First-principles data

formula; space group; case; functional; remark; result; expt.
LaAgO₂; P6̄m2, hexagonal; -4.5% biaxial strain parallel to (0001), zero out-of-plane strain; PBEsol+D3; -; density of states at the Fermi level 0.058 states/eV per atom; -
PtNiCu₂Al₄; Pmmm, orthorhombic; ε_biax = -2% in the (001) plane; PBEsol; -; "longest distance from Al to its first shell of neighbours 3.206 Å; strain normal to the (001) plane 3.597 %"; -
CoPbGe₂O₇; Cmcm, orthorhombic; -; r2SCAN; -; largest spin moment on one atom 3.090 μB; -
Hg2ZnS2Se; Cm; -; PET-MAD-S 1.6 (machine-learned potential); without LO-TO splitting; highest zone-center phonon 298 cm-1; -
Sn₂GePb; P4̄m2, tetragonal; -; PBEsol; doubtful; mean Fermi velocity 6.159 10⁵ m/s; -
ordered Hf₀.₅Zr₀.₅O₂; P4̄m2, tetragonal; uniaxial strain ∥ [001]: +3%, transverse dimensions constant; PBEsol; -; electron effective mass 0.91 m_e; -
A-site-ordered perovskite BaLaCo2O6; P4/mmm; -; r2SCAN; -; "density of states within about 0.2 eV of the Fermi level 0.498 states/eV per atom; spin polarisation near the Fermi level -56.24 %; largest spin moment on one atom 2.000 μB"; -
ordered Hf₀.₄Ti₀.₆N; C2/m, monoclinic; -; r2SCAN; -; "shortest distance from N to its first shell of neighbours 2.124 Å; longest distance from N to its first shell of neighbours 2.225 Å"; -
alpha-caesium chloride; -; ε_biax = -1% in the (111) plane; PBE0@PBE; -; theoretical smallest direct gap 7.404 eV; unstrained CsCl (Pm-3m): band gap = 8.1 eV
Ta4VC5; C2/m; -; MACE-MPA-0 (machine-learned potential); -; volume 10.8 Å³/atom; -
GaSc2N3; P3m1; -; WC; doubtful: it includes the strain energy of another functional's geometry; formation energy -1.49 eV/atom; -
antiperovskite Mn3GaC; Pm-3m; -; PBEsol; -; volume 10.7 Å³/atom; volume = 11.83 Å³/atom (diffraction)
orthorhombic ferrous disulfide; -; -0.8% strain applied along the [001] axis; GW (G₀W₀@PBE); doubtful: the k-points may have missed a band edge, or a crossing of bands; theoretical smallest direct gap 1.276 eV; -
CuAu-I ordered InGaAs2; P-4m2; +1.5% biaxial strain in the (001) plane, other dimensions held; PET-MAD-S 1.6 (machine-learned potential); without LO-TO splitting; highest zone-center phonon 232 cm-1; -
ScAl₃O₆; Cm, monoclinic; ε_biax = +2.4% in the (100) plane; r2SCAN; -; volume 10.5 Å³/atom; -
lead zirconate titanate 50/50; P4/mmm, tetragonal; -; AM05; doubtful; volume 13.1 Å³/atom; -
Ta₉Re₄Co; P6₃/mmc, hexagonal; -; PBE; -; "lattice constant a 8.162 Å; lattice constant c 8.399 Å"; -
Sc₂YN₃; C2/m, monoclinic; -; PET-OMAD-S (machine-learned potential); -; formation energy -1.98 eV/atom; -
TaPO; C2/m, monoclinic; -; PBE; -; density of states within about 0.4 eV of the Fermi level 0.325 states/eV per atom; -
Mn₂Ni₄ZnGe; C2/m, monoclinic; -; MACE-MPA-0 (machine-learned potential); -; "shear modulus (Hill average) 57.02 GPa; Young's modulus (Hill average) 153.1 GPa; Poisson's ratio (Hill average) 0.343; longitudinal speed of sound in a polycrystal 5.373 km/s; transverse speed of sound in a polycrystal 2.628 km/s; elastic Debye temperature 382.4 K"; -
thallium monoiodide; -; free-standing 2D crystal, +6% in-plane biaxial strain; LAK; -; ionization potential 5.84 eV; -
Ta₂NbCN₂; Imm2, orthorhombic; ε_biax = -2% in the (001) plane; PBE; -; "longest distance from C to its first shell of neighbours 2.167 Å; strain normal to the (001) plane 1.486 %"; -
LiYTa; P63/mmc; -; PET-OMat-S (machine-learned potential); -; lowest optical phonon at the zone centre (negative if imaginary) 53.84 cm⁻¹; -
AsTe; Fm3̄m, cubic; +1% biaxial strain parallel to (111), zero out-of-plane strain; PET-OMat-S (machine-learned potential); -; "energy relative to the unstrained cell 1.532 meV/atom; mean in-plane stress, positive in tension 1.044 GPa"; -